Computed values

Crystal; Space group; Case; Functional; Remark; Result; measured
NiPdGeSi; Pm, No. 6; biaxially strained by -1% in the (100) plane; DFT-PBEsol; -; "density of electronic states g(E) within roughly 0.2 eV on either side of the Fermi level 0.256 states/eV per atom; strain-induced change in total energy 2.216 meV per atom; half-trace of the in-plane stress tensor (compression negative) -2.332 GPa"; -
fluorite-type PtSn2; -; biaxially strained by -2.4% in the (001) plane; DFT-PBEsol; -; softest optical mode frequency at q = 0 (negative if unstable) 134.9 cm^-1; -
CoPb3S4; Cmmm, No. 65; lattice fixed to that of SnPb3S4; DFT-PBEsol; -; computed band gap 0.00 eV; -
Sr2NbTiO6; P4/mmm; at 6 GPa; DFT-PBEsol; -; "unit-cell parameter a 3.924 Å; c 7.834 Å; crystallographic density Dx 5.672 g/cc; avg. NN distance rNN 2.102 Å; shortest Ti nearest-neighbour distance 1.942 Å; distance from Ti to its farthest first-shell neighbor 1.962 Å"; -
Sn2CGe; P-4m2, No. 115; -; DFT-r2SCAN; -; softest optical mode frequency at q = 0 (negative if unstable) 75.97 cm^-1; -
AuIn; Cmmm, No. 65; -; DFT-PBE; -; distance from Au to its farthest first-shell neighbor 2.862 Å; -
YAlN2; P3m1, No. 156; -; DFT (LDA); -; me* 0.26 m₀; -
NbCo3; Pm-3m; on the lattice of NbRu3; DFT-PBE; -; K0 76 GPa; -
CoPd5Br2; -; nanosheet, lattice fixed to that of CoPd5I2; DFT-HSE06; -; computed band gap 0.00 eV; -
monoclinic KO3Cl; P21/m; -; RPBE; -; average volume per atom 21.3 Å³/atom; volume 17.05 Å³/atom (diffraction)
GeSi6; R3m, No. 160; biaxially strained by +2% in the (0001) plane; DFT-HSE06; -; computed band gap 0.98 eV; -
KTiSe2; R3m, No. 160; biaxially strained by -3% in the (0001) plane; DFT-r2SCAN; -; net magnetic moment μ 0.24 μB per atom; -
Sc2GaAlN4; C2/m, No. 12; -; DFT-PBE; -; "crystallographic density Dx 4.878 g/cc; avg. NN distance rNN 2.140 Å; unit-cell parameter a 10.09 Å; b 3.101 Å; c 5.369 Å; interaxial angle β in the conventional cell 100.3 °"; -
Rb2SrPbBr6; P2_1/c, No. 14; -; DFT-r2SCAN; doubtful: it includes the strain energy of another functional's geometry; heat of formation -1.97 eV per atom; -
L12 CuPt3; Pm-3m; -; DFT-PBEsol; -; density of electronic states g(E) within roughly 0.2 eV on either side of the Fermi level 0.803 states/eV per atom; -
Y2In2AlN5; Imm2, No. 44; P = 9 GPa; DFT-PBE; -; "distance from In to its farthest first-shell neighbor 2.402 Å; ΔV/V0 -4.779 %"; -